First-principles data

Q: What does DFT-PBEsol give for HfSiO4 (P-3m1)?
A: The cell volume per atom is 23 Å^3/atom.
As measured, HfSiO4 (I41/amd) has a volume of 10.73 Å³/atom (diffraction).

Q: What does DFT-PBE give for V2CdO6 (Fm-3m, No. 225) (at 20 GPa)?
A: The cell length a is 7.277 Å, the mass per unit volume is 5.349 g/cm^3, the average nearest-neighbor distance is 1.903 Å, the min. V–1NN distance is 1.819 Å, the longest V bond length in the first coordination shell is 1.819 Å and the dilatation ΔV/V is -8.296 %.
Experimentally, V2CdO6 (C2/m) at ambient pressure has a density of 4280 kg/m³, or 4.28 g/cm³.

Task: estimate the DFT-PBE result for NiCoCaAs2 (I-4m2, No. 119) (ε_biax = +2% in the (110) plane).
Answer: DOS within ~0.2 eV of EF 0.728 states/eV per atom, spin polarization near the Fermi level -28.45 % and maximum local spin moment 0.709 μB

Q: What does DFT-PBEsol give for GeSi14C (P3m1)?
A: The computed electronic band gap is 0.0 eV.

Q: What does DFT-PBEsol give for ε-TiH2 (ε_biax = -0.8% in the (001) plane)?
A: The cell volume per atom is 7 Å^3/atom.
Measurements on unstrained TiH2 (I4/mmm) find a volume of 7.25 Å³/atom (diffraction).

Task: estimate the PBE+D3(BJ) result for ordered W0.75Mo0.25Se3 (P4, No. 75) (at 4 GPa).
Answer: cell length a 6.255 Å, lattice parameter c 9.903 Å, mass per unit volume 6.836 g/cm^3, average nearest-neighbor distance 2.360 Å, min. W–1NN distance 2.266 Å and longest W bond length in the first coordination shell 2.453 Å

Q: What does PET-OMat-S (machine-learned potential) give for TaSi4C5 (P3m1, No. 156)?
A: The ΔHf is -0.1 eV atom⁻¹.

Q: What does optB86b-vdW give for C16 CuAl2?
A: The DOS within ~0.4 eV of EF is 0.346 states/eV per atom.

Q: What does rigid-ion Morse (force field) give for lithium niobate-type TiMgO3?
A: The bulk elastic modulus is 195 GPa.
Measurements on TiMgO3 (R-3) find a bulk modulus of 161 GPa (single crystal, high-pressure single-crystal X-ray diffraction).

Q: What does DFT-PBE give for GaCrF5 (Immm, No. 71)?
A: The total magnetic moment per atom is 0.6 Bohr magnetons per atom.

Q: What does SevenNet-l3i5 (machine-learned potential) give for Zn2SeTe (P3m1) (remark: without LO-TO splitting)?
A: The ω_max(Γ) is 192 cm-1.

Task: estimate the SevenNet-0 (machine-learned potential) result for In7Pt3 (Im-3m, No. 229).
Answer: ΔHf -0.4 eV atom⁻¹

Q: What does DFT-PBE give for TaGaO4 (Cmc2_1, No. 36) (ε_biax = -2% in the (010) plane) (remark: doubtful)?
A: The directionally averaged hole effective mass (harmonic mean) is 1.378 m₀.

Q: What does DFT-PBE give for Cu3CoNi2P3 (Amm2) (-0.5% biaxial strain in the (010) plane)?
A: The density of states at the Fermi level is 0.524 states/eV per atom and the strain-induced change in total energy is 0.563 meV/atom.

Task: estimate the LAK result for BaPbZr2O6 (P4/mmm).
Answer: conduction-band effective mass 0.86 m₀

Task: estimate the r2SCAN+D3(BJ) result for ordered AuCl0.5Br0.5 (P4/mmm, No. 123) (remark: doubtful).
Answer: DOS within ~0.2 eV of EF 0.147 states/eV per atom

Task: estimate the DFT-HSE06 result for GaInBN3 (Amm2).
Answer: computed smallest direct gap 1.541 eV

Q: What does rev-vdW-DF2 give for PbGeF2I2 (R-3m, No. 166)?
A: The ΔHf is -1.3 eV atom⁻¹.

Q: What does DFT-PBEsol give for ThGeS (I4/mmm, No. 139) (remark: without LO-TO splitting)?
A: The ω_max(Γ) is 272 cm-1.

Q: What does PW91 give for AlYN2 (P3m1, No. 156)?
A: The directionally averaged hole effective mass (harmonic mean) is 1.921 m₀.

Task: estimate the DFT (LDA) result for ordered WSe1.25Te0.75 (P3m1, No. 156).
Answer: directionally averaged hole effective mass (harmonic mean) 1.125 m₀

Task: estimate the MACE-MPA-0 (machine-learned potential) result for SnSiO4 (P321).
Answer: lowest optical phonon frequency at Γ (imaginary shown as negative) -86.19 cm-1

Task: estimate the PET-OMat-S (machine-learned potential) result for Ge2SbAsTe5 (P3m1, No. 156) (remark: doubtful: it includes the strain energy of another functional's geometry).
Answer: ΔHf -0.1 eV atom⁻¹

Q: What does SevenNet-l3i5 (machine-learned potential) give for HgCd2S2Se (P3m1, No. 156)?
A: The bulk elastic modulus is 50 GPa.

Q: What does DFT-PBE give for NiAg (R-3m)?
A: The cell volume per atom is 14 Å^3/atom.

Q: What does DFT (LDA) give for SnF4 (I4/mmm, No. 139) ((001) plane strained biaxially by +1.6%, remaining dimensions unchanged)?
A: The computed electronic band gap is 3.4 eV.

Q: What does PBE+D3(BJ) give for SnTiS4 (P3m1, No. 156)?
A: The conduction-band effective mass is 0.77 m₀.

Q: What does DFT-PBE give for Mo5Nb2Ti (Cm, No. 8)?
A: The DOS within ~0.2 eV of EF is 0.693 states/eV per atom.

Q: What does HSE06@PBE give for ordered Rb0.5K0.5MgF3 (P4/mmm, No. 123) (ε_biax = -0.8% in the (001) plane)?
A: The computed electronic band gap is 9.6 eV.

Task: estimate the rev-vdW-DF2 result for MnGe (P213).
Answer: total magnetic moment per atom 1.0 Bohr magnetons per atom
As measured, MnGe (P213) has a saturation moment per atom of 1 μB (cubic B20 (FeSi type), ceramic, high-field magnetisation).

Task: estimate the DFT (LDA) result for ScGeBi3Se7 (P3m1, No. 156).
Answer: computed smallest direct gap 0.593 eV

Task: estimate the DFT-PBE result for h-MgO (P63/mmc).
Answer: lowest optical phonon frequency at Γ (imaginary shown as negative) 287.5 cm-1 and average high-frequency dielectric constant 2.977
In experiments on MgO (rocksalt, Fm-3m), the electronic permittivity is 2.95 (single crystal, 295 K, infrared reflectance).